Computed values

tetragonal Sr2TiMoO6 (I4/m) (-1% biaxial strain in the (110) plane) was studied in DFT (PBEsol), where its magnetization M equals 0.00 μB per atom. trigonal In2HfMnSi2 (P-3m1) was studied in DFT (PBE), where its formation energy per atom equals 0.24 eV per atom. orthorhombic PtRuGeSi (Pmc21) was studied in SevenNet-0 (machine-learned potential), where its cell volume per atom equals 15.4 Å^3/atom. cubic Cu3As (-2.25% uniaxial strain along [001]) was studied in DFT (LDA), where its ρ_calc equals 8.495 g/cm^3, its average nearest-neighbour interatomic distance equals 2.372 angstrom, its smallest first-neighbour distance of arsenic equals 2.367 angstrom, its largest As–ligand distance in the first coordination shell equals 2.553 angstrom and its mean ε_trans equals 0.873 %. In the lab, unstrained Cu3As (cubic, I-43d) shows a density of 8 g/cm³. NaCl-type ScP (at 4 GPa) was studied in rSCAN, where its density of states within about 0.2 eV of the Fermi energy equals 0.109 states/eV per atom. Within vdW-DF-cx, orthorhombic TaMo5 (Cmmm) (remark: doubtful: the average over energy may be far from the value at the Fermi level itself, and can even change the other way) is found to have a density of states within about 0.2 eV of the Fermi energy of 0.539 states/eV per atom. Within B3LYP, tetragonal Sr2TiSnO6 (I4/m) (on the lattice of Sr2HfSnO6) is found to have a calculated E_gap of 4.12 eV. Within DFT (PBE), orthorhombic Sr6SiGeO2 (Pmma) is found to have a cell volume per atom of 26.3 Å^3/atom. Within DFT (PBEsol), tetragonal LuTaO4 (P-4m2) (at 4.5 GPa) is found to have a cell volume per atom of 10.6 Å^3/atom. In experiments on LuTaO4 (P2/c) at ambient pressure, the volume is 11.92 Å³/atom (diffraction). Within DFT (r2SCAN), hexagonal PdCu2Sn (P-6m2) is found to have a ρ_calc of 8.709 g/cm^3, an average nearest-neighbour interatomic distance of 2.496 angstrom, a unit-cell parameter a of 4.000 angstrom, a length of lattice vector c of 4.848 angstrom and a mean distance between the palladium site and the 6 closest atoms of 2.599 angstrom. Within DFT (PBEsol), monoclinic In2AlAs3 (Pm) (-2.4% uniaxial strain along [100]) is found to have an E_strained − E_unstrained of 3.836 meV per atom and a uniaxial tensile stress (negative in compression) of -1.917 GPa. Within HSE06+D3(BJ), an ultrathin sheet of ordered Sn0.5Ge0.5S2 is found to have an E_vac − E_VBM of 7.07 eV. Within SevenNet-l3i5+D3(BJ) (machine-learned potential), tetragonal CaBaHf2O6 (P4/mmm) is found to have an elastic modulus C44 of 65.01 GPa, an isotropic Poisson ratio (VRH) of 0.271, a longitudinal sound speed in the polycrystalline material of 6.221 km s⁻¹, a speed of sound (shear waves, polycrystal) of 3.488 km s⁻¹ and a Debye temperature (elastic) of 478.4 K. rhombohedral ordered Hf0.6Zr0.4O2 (R-3m) was studied in PET-OMat-S (machine-learned potential), where its cell volume per atom equals 11.0 Å^3/atom. MgCr3O6 (Cmmm) was studied in PBE+U, where its highest spin moment of any atom equals 3.010 μB. Within revPBE, monoclinic CsH2SbO4 (P21) (-2.25% biaxial strain in the (001) plane, other dimensions held) is found to have an E_strained − E_unstrained of 2.550 meV per atom and an average in-plane stress (tensile positive) of -0.989 GPa.